Simulation summary

* wurtzite GaP (P63mc): GGA-PBEsol (remark: without LO-TO splitting) highest zone-center phonon 366 cm-1 [experiment: GaP (F-43m): highest zone-centre phonon = 364.8 cm⁻¹ (far-infrared ellipsometry)]
* WNb (Pm-3m): GGA-PBEsol (remark: without LO-TO splitting) highest zone-center phonon 237 cm-1
* FeCoPdIr (Pmmm): SevenNet-0 (machine-learned potential) (remark: without LO-TO splitting) highest zone-center phonon 192 cm-1
* ordered CdS0.5Se0.5 (P6_3mc): r²SCAN (remark: without LO-TO splitting) highest zone-center phonon 290 cm-1
* ordered Sn1.5Ge0.5Pb (Imm2): PET-MAD-S 1.6 (machine-learned potential) (remark: without LO-TO splitting) highest zone-center phonon 203 cm-1
* HfSSe (P3m1): rVV10 (remark: without LO-TO splitting) highest zone-center phonon 291 cm-1
* Sb2S3 (R-3m), (0001) plane strained biaxially by -2.4%: PBE+D3(BJ) (remark: without LO-TO splitting) highest zone-center phonon 306 cm-1
* WO3 (Pm-3m): GGA-PBEsol (remark: without LO-TO splitting) highest zone-center phonon 582 cm-1
* CaCdAsI (Pmm2), keeping the CaMgAsI lattice: MACE-MPA-0 (machine-learned potential) (remark: without LO-TO splitting) highest zone-center phonon 259 cm-1
* In5GaAs6 (P-4m2), external pressure of 1.5 GPa: GGA-PBEsol (remark: without LO-TO splitting) highest zone-center phonon 246 cm-1
* Al2AsSb (Pmn21), -3% uniaxial strain along [010]: GGA-PBEsol (remark: without LO-TO splitting) highest zone-center phonon 368 cm-1
* RuIr (Pm-3m): r²SCAN (remark: doubtful; without LO-TO splitting) highest zone-center phonon 133 cm-1
* AgIn (P4/mmm), +3.6% biaxial (001) strain at constant perpendicular cell length: GGA-PBE (remark: without LO-TO splitting) highest zone-center phonon 105 cm-1
* TiMoN2 (P63/mmc): PET-OMAD-S (machine-learned potential) (remark: without LO-TO splitting) highest zone-center phonon 645 cm-1
* rock-salt TiN, shear strain of +4.5% between the [001] and [110] directions: GFN1-xTB (tight binding) (remark: without LO-TO splitting) highest zone-center phonon 287 cm-1
* BaSrCrO3 (Imm2): CHGNet 0.3.0 (machine-learned potential) (remark: not the ground state; doubtful: it relaxed to a cell whose proportions differ from the given one's by over 8%; without LO-TO splitting) highest zone-center phonon 430 cm-1
* Y2Lu5GaN8 (P4/mmm): PET-OMat-S (machine-learned potential) (remark: without LO-TO splitting) highest zone-center phonon 564 cm-1
* LaScAl2O6 (R32): MACE-MPA-0 (machine-learned potential) (remark: without LO-TO splitting) highest zone-center phonon 737 cm-1
* K2Ca2AsP (P4mm): DFT-LDA (remark: without LO-TO splitting) highest zone-center phonon 256 cm-1
* B3 ZnO, +3% biaxial (111) strain at constant perpendicular cell length: DFT-LDA (remark: without LO-TO splitting) highest zone-center phonon 362 cm-1 [experiment: ZnO (P63mc): highest zone-centre phonon = 552 cm⁻¹ (the silent B1 mode, at 10 K, by inelastic neutron scattering, on a single crystal)]
* wurtzite GaAs, (10-10) plane strained biaxially by -1%: MACE-MPA-0 (machine-learned potential) (remark: without LO-TO splitting) highest zone-center phonon 249 cm-1 [experiment: GaAs (P63mc): highest zone-centre phonon = 267 cm⁻¹ (nanostructure, Raman scattering at room temperature)]
* hexagonal ZnS, (10-10) plane strained biaxially by +0.75%: GGA-PBEsol (remark: without LO-TO splitting) highest zone-center phonon 331 cm-1 [experiment: unstrained ZnS (F-43m): highest zone-centre phonon = 276.9 cm⁻¹ (inelastic neutron scattering at room temperature)]
* rock-salt CdS (Fm-3m), at 3 GPa: GGA-PBE (remark: without LO-TO splitting) highest zone-center phonon 145 cm-1 [experiment: CdS (F-43m): highest zone-centre phonon = 246 cm⁻¹ (film, 4.1 nm, 100 K, in situ resonant Raman)]
* L12 Ni3Ge: PET-OMAD-S (machine-learned potential) (remark: without LO-TO splitting) highest zone-center phonon 293 cm-1
* InGaAlSb3 (Cm): GGA-PBEsol (remark: without LO-TO splitting) highest zone-center phonon 307 cm-1
* BaSrTi2O6 (Cm), (001) plane strained biaxially by +2%: MACE-MPA-0+D3(BJ) (machine-learned potential) (remark: without LO-TO splitting) highest zone-center phonon 758 cm-1
* CuAlI4, freestanding sheet: MACE-MPA-0 (machine-learned potential) (remark: without LO-TO splitting) highest zone-center phonon 283 cm-1
* CaCl2 (Pnnm), keeping the CaBr2 lattice: GGA-PBEsol (remark: without LO-TO splitting) highest zone-center phonon 209 cm-1
* TiMoS4 (P2/m): GFN1-xTB (tight binding) (remark: doubtful: it relaxed to a cell whose proportions differ from the given one's by over 8%; without LO-TO splitting) highest zone-center phonon 333 cm-1
* TaNbW2 (F-43m): GGA-PBEsol (remark: without LO-TO splitting) highest zone-center phonon 237 cm-1
* LuRh2InBi (I4mm): PET-OMat-S (machine-learned potential) (remark: without LO-TO splitting) highest zone-center phonon 205 cm-1
* SrRu2As2 (I4/mmm), -2% strain applied along the [100] axis: SevenNet-0 (machine-learned potential) (remark: without LO-TO splitting) highest zone-center phonon 220 cm-1